Simulation summary

With HSE06 hybrid DFT, we obtain for rhombohedral SbFeO3 (space group R3m, no. 160) (+1.5% uniaxial deformation along [0001]) a computed band gap Eg of 3.25 eV.

With GW (G0W0@PBEsol), we obtain for trigonal PbSiC2 (space group P3m1, no. 156) a computed band gap Eg of 0.82 eV.

Calculations on Pb2ZrGeO6 (space group Pmm2) with PBE0 yield a computed band gap Eg of 4.13 eV.

With DFT-LDA, we obtain for an atomically thin sheet of GaBCO a computed band gap Eg of 1.40 eV.

With HSE06@PBE, we obtain for Y2Se3 (space group Pnma) (-1% biaxial strain in the (001) plane) a computed band gap Eg of 1.14 eV.

With PBE0, we obtain for tetragonal Sc2S2Se (space group I-4m2, no. 119) a computed band gap Eg of 1.97 eV.

Calculations on Si with B3LYP yield a computed band gap Eg of 1.87 eV. In experiments on it, the band gap is 1.12 eV (diamond cubic, 300 K, absorptance spectroscopy with Tauc analysis).

With LAK, we obtain for monoclinic W2Sn2S7Se (space group Pm, no. 6) a computed band gap Eg of 0.00 eV.

Calculations on an atomically thin sheet of SnCuO2 (uniaxial ΔL/L0 = +4.5% along the in-plane direction orthogonal to a shortest lattice vector) with DFT (PBE) yield a computed band gap Eg of 0.00 eV.

With HSE06@PBE, we obtain for rhombohedral ordered Ge1.5Si1.5N4 (space group R3, no. 146) (biaxial ε∥ = -1.6%, (0001) plane) a computed band gap Eg of 4.90 eV.

With HSE06@PBE, we obtain for LiCdF3 (space group Pm-3m) a computed band gap Eg of 3.58 eV.

With DFT (PBEsol), we obtain for tetragonal Ba2ZrTiO6 (space group P4/mmm, no. 123) (-3% uniaxial deformation along [110]) a computed band gap Eg of 2.19 eV. As measured, unstrained Ba2ZrTiO6 (alloy, Pm-3m) has a band gap of 3.3 eV (diffuse reflectance).

Calculations on monoclinic Sn3GeSi2N8 (space group Pm, no. 6) ((010) in-plane biaxial strain of +1.6%, no out-of-plane cell relaxation) with PBE0@PBE yield a computed band gap Eg of 2.82 eV.

With rev-vdW-DF2, we obtain for orthorhombic ordered Sn0.5Si0.5O2 (space group Cmmm, no. 65) (biaxial ε∥ = +0.75%, (001) plane) a computed band gap Eg of 1.52 eV.

Calculations on orthorhombic V2H (space group C222, no. 21) (biaxial ε∥ = -1.6%, (100) plane) with r2SCAN meta-GGA yield a computed band gap Eg of 0.00 eV. As measured, unstrained VH0.5 (alloy) has a band gap of 0 eV (a metal, no gap).

Calculations on tetragonal PbSrTi2O6 (space group P4mm, no. 99) with PBE+U yield a computed band gap Eg of 2.22 eV. In experiments on Pb0.5Sr0.5TiO3 (alloy), the optical gap is 3.55 eV (film).

With HSE06@PBE, we obtain for SnGe3Br8 (space group P-6m2) (-1.5% biaxial strain in the (0001) plane) a computed band gap Eg of 2.12 eV.

Calculations on Au3Ag4In5 (space group Cm) (-2.25% biaxial strain in the (010) plane) with r²SCAN+rVV10 yield a computed band gap Eg of 0.00 eV.

With HSE06@PBE, we obtain for SnGeSSe (space group Pmc21) (+2% biaxial strain in the (001) plane) a computed band gap Eg of 1.23 eV.

With DFT (PBE), we obtain for InAlS3 (space group R3c) (+3% shear strain between [11-20] and [0001]) a computed band gap Eg of 1.38 eV.

With HSE06@PBE, we obtain for monoclinic ordered Sn0.625Ge0.375O (space group Cm, no. 8) (under 0.5 GPa pressure) (remark: doubtful: the cell's symmetry or starting geometry may have kept it from a lower structure) a computed band gap Eg of 2.08 eV.

Calculations on tetragonal Pb2HfSnO6 (space group P4/mmm, no. 123) with DFT (PBE) yield a computed band gap Eg of 2.32 eV.

With DFT (PBEsol), we obtain for trigonal LaYCo2O6 (space group P-3m1, no. 164) (remark: not the ground state) a computed band gap Eg of 0.00 eV.

With GW (G0W0@PBE), we obtain for trigonal ordered MoS1.5Se0.5 (space group P3m1, no. 156) a computed band gap Eg of 1.13 eV. In experiments on MoS1.5Se0.5 (alloy, P63/mmc), the optical gap is 1.79 eV (1 layer, photoluminescence).

Calculations on trigonal Se (space group P3121, no. 152) with HSE06 hybrid DFT yield a computed band gap Eg of 1.07 eV. Measurements on it find a band gap of 1.8 eV (0 K).

Calculations on tetragonal MnFe2Ni9 (space group P4/mmm, no. 123) with DFT (PBEsol) yield a computed band gap Eg of 0.00 eV.

With HSE06@PBE, we obtain for rhombohedral ordered Ga1.5Al0.5O3 (space group R3, no. 146) a computed band gap Eg of 5.08 eV. In the lab, Ga1.5Al0.5O3 (alloy, monoclinic beta, C2/m) shows a band gap of 5.15 eV (film, XPS energy loss onset).

With rev-vdW-DF2, we obtain for PbSeO3 (space group P21/m) a computed band gap Eg of 2.87 eV. Experimentally, it has a band gap of 3.17 eV.

Calculations on trigonal ordered AlP0.5As0.5 (space group P3m1, no. 156) with DFT-LDA yield a computed band gap Eg of 1.58 eV.

With HSE06 hybrid DFT, we obtain for ScB3N4 (space group Amm2) a computed band gap Eg of 1.36 eV.

With r²SCAN0, we obtain for La2ZnTiO6 (space group R-3) a computed band gap Eg of 5.86 eV. As measured, La2ZnTiO6 (P21/c) has a band gap of 3.9 eV (powder, diffuse reflectance).

With HSE06@PBE, we obtain for orthorhombic ordered Ga0.75Al0.25Sb (space group Pmm2, no. 25) a computed band gap Eg of 1.04 eV.